Simulation summary

Compound & Space group & System & measured & Theory & Remark & Result \\
\hline
AgInSn2 & P-6m2 & -2% uniaxial strain along [11-20] & - & PET-OMat-S (machine-learned potential) & - & average volume per atom 27 Å³ per atom \\
cubic PtTiSi & F-43m & under uniaxial strain of +0.5% in the [001] direction & - & GGA-PBE & - & calculated density 8.770 g cm⁻³; mean distance to the closest neighbouring atom 2.554 angstrom; shortest Pt–X distance (X in the first shell) 2.554 angstrom; largest Pt–ligand distance in the first coordination shell 2.554 angstrom; mean ε$_{trans}$ -0.186 % \\
gray tin (Sn) & - & (001) in-plane biaxial strain of -0.5% & unstrained Sn (Fd-3m): volume 34.19 Å³/atom (diffraction) & GFN1-xTB (tight binding) & - & average volume per atom 34 Å³ per atom \\
orthorhombic AlYO$_{3}$ & Imma & (001) in-plane biaxial strain of +1% & - & GGA-PBEsol & - & electron effective mass 0.80 mₑ \\
monoclinic CdPTe$_{3}$ & C2/m & (001) in-plane biaxial strain of +1.2% & - & PBEsol+D3(BJ) & doubtful: the gap is so narrow that the bands may be inverted & electron effective mass 0.32 mₑ \\
CdSnTe$_{2}$ & - & freestanding sheet & - & GGA-PBEsol & - & electron effective mass 0.30 mₑ \\
rhombohedral ordered Zr$_{0.2}$Hf$_{0.8}$N & R-3m & - & - & BLYP & - & electronic DOS in a window of about ±0.2 eV centered on the Fermi energy 0.329 states/eV per atom \\
tetragonal Ti$_{2}$CaSrO$_{6}$ & P4/mmm & - & - & GGA-PBEsol & - & electron effective mass 0.54 mₑ \\
face-centered cubic Cd & - & - & - & GGA-PBE & - & electronic DOS in a window of about ±0.2 eV centered on the Fermi energy 0.383 states/eV per atom; mean magnitude of the group velocity on the Fermi surface 14.72 10⁵ m/s; elastic constant C$_{11}$ 59.91 GPa; elastic constant C$_{12}$ 31.40 GPa; elastic constant C$_{44}$ -1.95 GPa \\
double perovskite RuLa$_{2}$LiO$_{6}$ & - & (010) in-plane biaxial strain of -0.75% & - & HSE06@PBE & - & net magnetization 0.3 Bohr magnetons per atom \\
monoclinic ordered Ge$_{1.5}$Si$_{1.5}$N$_{4}$ & Cc & (001) in-plane biaxial strain of +2.4% & - & PET-OMAD-S (machine-learned potential) & - & total energy per atom referenced to zero strain 16.12 meV atom⁻¹; average in-plane stress (σ$_{xx}$ + σ$_{yy}$)/2 (tensile > 0) 9.270 GPa \\
rhombohedral AlGa$_{2}$ScO$_{6}$ & R3 & (0001) in-plane biaxial strain of +1.5% & - & GGA-PBE & - & length of lattice vector a 5.148 angstrom; c-axis lattice parameter 13.57 angstrom; calculated density 4.917 g cm⁻³; mean distance to the closest neighbouring atom 1.955 angstrom; shortest Ga–X distance (X in the first shell) 1.974 angstrom; largest Ga–ligand distance in the first coordination shell 2.150 angstrom \\
rhombohedral Li$_{2}$Na$_{2}$TeSe & R3m & - & - & HSE06@PBE & - & theoretical lowest direct bandgap 2.906 eV \\
orthorhombic Al$_{5}$Ti$_{3}$ & Pmmm & under uniaxial strain of +1% in the [100] direction & - & GGA-PBE & - & electronic DOS in a window of about ±0.2 eV centered on the Fermi energy 0.590 states/eV per atom \\
trigonal AlGaNP & P3m1 & - & - & DFT-LDA & - & frequency of the lowest Γ-point optical mode (negative values denote imaginary frequencies) 75.48 1/cm \\
KLaTi2O6 & Amm2 & - & - & MACE-MPA-0 (machine-learned potential) & - & frequency of the lowest Γ-point optical mode (negative values denote imaginary frequencies) 58.36 1/cm \\